Computed values

SevenNet-0 (machine-learned potential) run on Ca2FeO3Cl, two-dimensional structure, +1% biaxial strain in its plane finished: strain-induced change in total energy = 1.791 meV per atom, average in-plane stress σ2D (+ tensile, − compressive) = 2.620 N/m
optB88-vdW run on ordered NbAs0.5P0.5 [Imm2], -1.5% uniaxial strain along [010] (remark: doubtful) finished: electronic density of states near the Fermi level (within about 0.2 eV) = 0.209 states/eV per atom
PBEsol0 run on Cs2Sn2Cl3Br3 [P4mm] (remark: doubtful: it includes the strain energy of another functional's geometry) finished: total energy with respect to the P-4m2-ordered phase = -2.130 meV per atom
DFT (PBE) run on iridium(IV) oxide [Fm-3m], on the lattice of HfO2 finished: calculated energy gap = 0.0 eV [measured: unstrained IrO2 (rutile, P42/mnm): band gap 0 eV (metallic, no gap)]
DFT-LDA run on PbZnBiI [P-6m2] finished: electronic density of states near the Fermi level (within about 0.2 eV) = 0.273 states/eV per atom
rSCAN run on Mg2CdIn2SiO8 [Cm], +1.6% biaxial strain in the (001) plane finished: volume per atom = 12 Å3/atom
BLYP run on Sr2TiNbO6 [I4/m], +3% biaxial strain in the (001) plane finished: volume per atom = 14 Å3/atom
PET-MAD-S 1.6 (machine-learned potential) run on rock-salt rubidium fluoride [Fm-3m], -3% biaxial strain in the (110) plane finished: strain-induced change in total energy = 6.874 meV per atom, half-trace of the in-plane stress tensor (compression negative) = -1.619 GPa
DFT (PBE) run on GeSiN2O [Cm] finished: length of lattice vector a = 5.676 Å, lattice parameter b = 9.167 Å, c-axis length = 5.036 Å, density = 3.669 g cm⁻³, mean NN distance = 1.722 Å, conventional unit-cell parameter β = 90.52 deg
DFT-LDA run on ScNi3 [Pm-3m] finished: electronic density of states near the Fermi level (within about 0.2 eV) = 1.234 states/eV per atom, Fermi-surface average of vF = 1.954 10⁵ m/s, largest local spin magnetic moment μ_spin = 0.001 Bohr magnetons
r2SCAN meta-GGA run on FeMnB2 [Amm2] finished: total magnetic moment per atom = 1.0 μB/atom [measured: FeMnB2 (alloy, Pnma): saturation moment per atom 0.6816 μB (magnetometry)]
DFT (PBE) run on CrCoB2 [Amm2] finished: electronic density of states near the Fermi level (within about 0.2 eV) = 0.817 states/eV per atom, Fermi-surface average of vF = 2.102 10⁵ m/s
DFT (PBE) run on β-NaFeO2-type magnesium silicon nitride finished: volume per atom = 11 Å3/atom
DFT (PBEsol) run on NiO [R-3m], +3% uniaxial strain along [11-20], other dimensions held finished: mean NN distance = 2.060 Å, minimum first-shell distance around Ni = 2.060 Å, maximum first-shell bond length around nickel = 2.091 Å
DFT (PBE) run on SrAl6ZrO12 [C2] finished: minimum first-shell distance around Sr = 2.389 Å, maximum first-shell bond length around strontium = 2.389 Å
r2SCAN meta-GGA run on AgInAsCl [P3m1], +1% biaxial strain in the (0001) plane finished: out-of-plane strain normal to (0001) = -0.861 %